First-principles data

Within PET-OMAD-S+D3(BJ) (machine-learned potential), C10H9BrClNO2 (space group P21) (at 4 GPa) is found to have a cell volume per atom of 9 Å^3/atom. In experiments on C10H9BrClNO2 (P21) at ambient pressure, the volume is 10.69 Å³/atom (110 K, diffraction).

Within MACE-MPA-0 (machine-learned potential), LiNbRhAl (space group F-43m, cubic) is found to have a formation energy from the elements of -0.5 eV/atom.

Within r²SCAN, Pd4AuCuSn4 (space group Pm, monoclinic) is found to have a formation energy from the elements of -0.3 eV/atom.

Mg2HgCdSe4 (space group P3) was studied in r²SCAN, where its cell volume per atom equals 28 Å^3/atom.

Within revTPSS, Si7C (space group Pm, monoclinic) is found to have a calculated energy gap of 0.0 eV.

PtPd3Ge4 (space group Pm, monoclinic) (+2.25% shear deformation between [100] and [010]) was studied in PET-MAD-S 1.6 (machine-learned potential), where its ΔE vs. the undeformed cell equals 1.611 meV per atom and its shearing stress equals 1.426 GPa.

Be2BO3H (space group R-3c) (+1.5% biaxial strain in the (0001) plane) was studied in PET-OMat-S+D3(BJ) (machine-learned potential), where its cell volume per atom equals 10 Å^3/atom.

C54H58Ge2 (space group P-1) was studied in PET-OMAD-S+D3(BJ) (machine-learned potential) (remark: without LO-TO splitting), where its highest phonon wavenumber at q = 0 (without LO–TO splitting) equals 3125 cm⁻¹.

Within r²SCAN, Zr2Fe3Ni (space group R-3m, rhombohedral) (remark: not the ground state) is found to have a magnetic moment of 0.9 μ_B/atom.

Within SOGGA, Fe2GaC (space group P-6m2, hexagonal) is found to have a density of states within about 0.4 eV of the Fermi energy of 0.679 states/eV per atom and a largest local spin magnetic moment μ_spin of 1.276 μB.

Within r²SCAN, In4BNP4 (space group R3m) is found to have a cell volume per atom of 21 Å^3/atom.

Within r²SCAN, CaVIrGe2 (space group I-4m2, tetragonal) (remark: doubtful) is found to have an orbital moment of the most magnetic element of 0.040 μB.